DFT results

When CsRbH2Cl4 (space group I422) is calculated with evGW0@r2SCAN, the calculated minimum direct band gap is 8.564 eV.
We ran optB88-vdW on LiZn2GaS4 (space group I-42m, tetragonal) (at 10 gigapascals) and found that its calculated minimum direct band gap is 3.055 eV.
When Mg2LuNbO6 (space group R3, rhombohedral) is calculated with MVS, the calculated minimum direct band gap is 4.378 eV.
When SnSi3O8 (space group C2/m) (on the lattice of GeSi3O8) is calculated with mTASK, the calculated minimum direct band gap is 6.688 eV.
We ran HSE06 on Sn5SSe3Te (space group R3m, rhombohedral) and found that its calculated minimum direct band gap is 0.338 eV.
We ran SCAN on B3N2As (space group I-4m2, tetragonal) (+0.75% [110] uniaxial strain) and found that its calculated minimum direct band gap is 1.357 eV.
When Ca4S3Se (space group P4/mmm, tetragonal) is calculated with HSE06, the calculated minimum direct band gap is 3.264 eV.
We ran r2SCAN+D3(BJ) on Na2Pd3O4 (space group Immm) (-1% uniaxial strain along [001]) and found that its calculated minimum direct band gap is 0.627 eV.
When AlAsSiS (space group P3m1) (on the lattice of AlPSiS) is calculated with r2SCAN0, the calculated minimum direct band gap is 3.640 eV.
Experiment gives Al0.2In0.8P (P63mc) a band gap of 1.8 eV (nanostructure, 300 K, broad cathodoluminescence peak assigned to the shell). When In4AlP5 (space group R3m, rhombohedral) is calculated with evGW@r2SCAN, the calculated minimum direct band gap is 1.868 eV.
In experiments on Ca3Ti2O7 (Cmc21), the band gap is 3.94 eV (single crystal, 300 K, optical absorption). We ran GW (G0W0@r2SCAN) on Ca3Ti2O7 (space group I4/mmm) and found that its calculated minimum direct band gap is 4.186 eV.
When LaInCu2O4 (space group P-3m1, trigonal) (in the LaYCu2O4 lattice) is calculated with HSE06, the calculated minimum direct band gap is 2.079 eV.
We ran LDA on MgGa2SiN4 (space group Pmm2, orthorhombic) and found that its calculated minimum direct band gap is 1.742 eV.
When tetragonal KNbO3 (-1% [001] uniaxial strain) is calculated with HLE16, the calculated minimum direct band gap is 2.396 eV.
When Sr2ScSbO6 (space group I4/m, tetragonal) ((110) plane strained biaxially by +1.6%, remaining dimensions unchanged) is calculated with PBEsol, the calculated minimum direct band gap is 3.496 eV.
When Ba3Ti2O7 (space group Fmm2, orthorhombic) (at 7.5 gigapascals) is calculated with HSE06, the calculated minimum direct band gap is 3.470 eV.
When AlSiP (space group P3m1) (-4.5% uniaxial strain along [0001], other dimensions held) is calculated with LDA, the calculated minimum direct band gap is 1.433 eV.
When Ca4NAsTe (space group Cmcm) is calculated with r2SCAN, the calculated minimum direct band gap is 1.385 eV.
When RbMgBi (space group P4/nmm) (-1.5% biaxial strain in the (110) plane) is calculated with WC, the calculated minimum direct band gap is 0.422 eV.
When Mg3CdZn2O6 (space group P3m1, trigonal) is calculated with r2SCAN, the calculated minimum direct band gap is 0.884 eV.
When CoBr3 (space group C2/m, monoclinic) is calculated with WC, the calculated minimum direct band gap is 0.878 eV.
When Sc3AlGeO8 (space group Cm) is calculated with rVV10, the calculated minimum direct band gap is 3.480 eV.
When Ca2CdSeO6 (space group R-3, rhombohedral) is calculated with HSE06, the calculated minimum direct band gap is 3.468 eV.
When Mg2PbHgTe4 (space group P3m1) is calculated with r2SCAN+rVV10, the calculated minimum direct band gap is 1.192 eV.
We ran HSE06 on MgIn2ZrN4 (space group I-42m, tetragonal) and found that its calculated minimum direct band gap is 3.018 eV.
We ran HSE06 on Ag2CaGeCl6 (space group R3) and found that its calculated minimum direct band gap is 4.647 eV and its directionally averaged hole effective mass (harmonic mean) is 2.428 m_0.
We ran DD-r2SCANH on wolframite InTaO4 and found that its calculated minimum direct band gap is 6.385 eV.
When Cd6Se4TeS (space group Cm, monoclinic) is calculated with PBEsol, the calculated minimum direct band gap is 0.245 eV.
We ran r2SCAN on Sr4SSe3 (space group R-3m, rhombohedral) and found that its calculated minimum direct band gap is 3.224 eV.
When Ga3Al2P2Sb3 (space group R3m, rhombohedral) (ε_biax = -0.5% in the (0001) plane) is calculated with mTASK, the calculated minimum direct band gap is 1.711 eV.
When BeCdSi2As4 (space group I-4, tetragonal) (-1.5% [001] uniaxial strain) is calculated with mBJ, the calculated minimum direct band gap is 1.774 eV.
Experiment gives PbO (P4/nmm) at ambient pressure a smallest direct gap of 2.84 eV (300 K, optical absorption). When PbO (space group Pnma) (at 1 GPa) is calculated with EV93, the calculated minimum direct band gap is 2.112 eV.